First-principles data

When PbMnI4 in C2/m is calculated with HSE06, the theoretical min. direct gap is 3.24 eV and the theoretical electronic band gap E_g with SOC included is 2.54 eV.

When Mn4MgS8 in R-3m is calculated with HSE06, the theoretical min. direct gap is 1.24 eV.

When Co(C2H8N2)(C2O4) in P-1 is calculated with HSE06, the theoretical min. direct gap is 3.96 eV.

When Ba2InF8 in P-1 is calculated with HSE06, the theoretical min. direct gap is 3.63 eV.

We ran HSE06 on InHgTeI in P3m1 and found that its theoretical min. direct gap is 1.46 eV, its theoretical electronic band gap E_g with SOC included is 1.29 eV and its theoretical direct band gap with SOC is 1.30 eV.

We ran HSE06 on TmRbGeTe3 in P21/m (remark: 4f levels left out) and found that its theoretical min. direct gap is 1.28 eV.

We ran HSE06 on C6H12N2O3 in P-1 and found that its theoretical min. direct gap is 6.19 eV and its theoretical electronic band gap E_g with SOC included is 6.12 eV.

We ran HSE06 on C13H17NO3S3 in P-1 and found that its theoretical min. direct gap is 3.60 eV and its theoretical electronic band gap E_g with SOC included is 3.58 eV.

We ran HSE06 on C10H11NTe in P-1 and found that its theoretical min. direct gap is 3.82 eV, its theoretical electronic band gap E_g with SOC included is 3.78 eV and its theoretical direct band gap with SOC is 3.82 eV.

When C24H26N8 in P-1 is calculated with r2SCAN+rVV10, the theoretical min. direct gap is 2.56 eV.

When Fe2Tl3NaCl8 in C2 is calculated with HSE06, the theoretical min. direct gap is 3.76 eV and the theoretical electronic band gap E_g with SOC included is 3.72 eV.

When CdAg2SiSe3S in Cm is calculated with GW (G0W0@r2SCAN), the theoretical min. direct gap is 1.77 eV, the QP weight at the VBM is 0.77, the Z factor at the conduction band edge is 0.80, the theoretical electronic band gap E_g with SOC included is 1.66 eV and the theoretical direct band gap with SOC is 1.74 eV.

When Mn(SO4)2 (manganese disulfate) in R3 is calculated with HSE06, the theoretical min. direct gap is 1.86 eV.

We ran r2SCAN+rVV10 on KInZrBr6 in P-31c and found that its theoretical min. direct gap is 2.30 eV.

Experiment gives AgGaTe2 (I-42d) a band gap of 1.32 eV. Experiment gives AgGaTe2 (chalcopyrite, I-42d) a band gap of 1.32 eV (direct). When AgGaTe2 (silver gallium ditelluride) in P-4m2 is calculated with HSE06, the theoretical min. direct gap is 0.55 eV, the theoretical electronic band gap E_g with SOC included is 0.31 eV and the theoretical direct band gap with SOC is 0.31 eV.

When C9H13NO3 in P21 is calculated with HSE06, the theoretical min. direct gap is 4.63 eV and the theoretical electronic band gap E_g with SOC included is 4.60 eV.

When Hf2Y2O5S2 in I4/mmm is calculated with HSE06, the theoretical min. direct gap is 3.54 eV, the theoretical electronic band gap E_g with SOC included is 3.49 eV and the theoretical direct band gap with SOC is 3.49 eV.

We ran HSE06 on RhEu2SbO7 in Imma and found that its theoretical min. direct gap is 0.50 eV.

When RuLiK2F6 in I4/mmm is calculated with HSE06, the theoretical min. direct gap is 2.65 eV.

We ran HSE06 on WCaN3 in C2/m and found that its theoretical min. direct gap is 2.45 eV, its theoretical electronic band gap E_g with SOC included is 2.36 eV and its theoretical direct band gap with SOC is 2.46 eV.

When C9H13AgBr2N4S in P-1 is calculated with r2SCAN+rVV10, the theoretical min. direct gap is 3.29 eV.

When C17H14N2O3 in P-1 is calculated with r2SCAN+rVV10, the theoretical min. direct gap is 2.16 eV.

We ran HSE06 on K2Be2Si3O9 in P21/c and found that its theoretical min. direct gap is 6.71 eV and its theoretical electronic band gap E_g with SOC included is 6.67 eV.

When LiCmSe2 in I41/amd is calculated with HSE06, the theoretical min. direct gap is 2.51 eV and the theoretical electronic band gap E_g with SOC included is 2.19 eV.